First-principles data

1. Fe3P (I-4): BEEF-vdW magnetic moment 1.55 μB/atom [experiment: saturation moment per atom 1.35 μB]
2. D03 Fe3Ga (Fm-3m): vdW-DF2 volume 12.8 Å³/atom [experiment: Fe3Ga (Pm-3m): volume 12.45 Å³/atom (diffraction)]
3. Ba2ZnSi2O7 (C2/c): r2SCAN+D3 formation energy -3.03 eV/atom
4. ilmenite NiTiO3 (R-3): HSE06 hybrid DFT spin moment of Ni 1.71 μB [experiment: ordered moment 2.2 μB (trigonal, for Ni, 4.2 K)]
5. Sb2O5 (C2/c): rev-vdW-DF2 volume 11.8 Å³/atom [experiment: volume 11.37 Å³/atom (diffraction)]
6. rutile ZnF2 (P42/mnm): HSE06 hybrid DFT volume 11.8 Å³/atom [experiment: volume 11.56 Å³/atom (293 K, diffraction)]
7. corundum-type Mg4Ta2O9 (P-3c1): r2SCAN+rVV10 highest phonon at Γ with LO-TO splitting 822 cm⁻¹
8. rock-salt MnO (Fm-3m): revPBE volume 11.2 Å³/atom [experiment: volume 10.98 Å³/atom (diffraction)]
9. EuIG (Eu3Fe5O12): B3LYP spin moment of Eu 5.93 μB, spin moment of Fe 3.96 μB
10. Mn2ZnAs2 (P-3m1): DFT (PBEsol) lattice constant a 3.836 Å, lattice constant c 6.555 Å [experiment: a = 4.099, c = 6.572 Å (diffraction)]
11. YAuGe (P63mc): vdW-DF-cx formation energy -0.90 eV/atom
12. K2CuNbS4 (Fddd), on the r2SCAN+rVV10 structure: HSE06 hybrid DFT calculated least direct gap 3.20 eV
13. hexagonal GaN: PBE0 calculated band gap 3.90 eV [experiment: band gap 3.4 eV (wurtzite, at Γ)]
14. CuCrO2 (R-3m): DFT-LDA isotropic shear modulus 48.3 GPa, isotropic Young's modulus 132 GPa, isotropic Poisson's ratio 0.363, elastic constant C11 165 GPa, elastic constant C12 86.6 GPa, elastic constant C13 184 GPa [experiment: C11 242 GPa (experimental value quoted from Aktas et al.)]
15. orthorhombic BiTaO4: vdW-DF-cx volume 13.8 Å³/atom [experiment: volume 13.72 Å³/atom (diffraction)]
16. GdAl2 (Fd-3m): HSE06 hybrid DFT spin moment of Gd 7.26 μB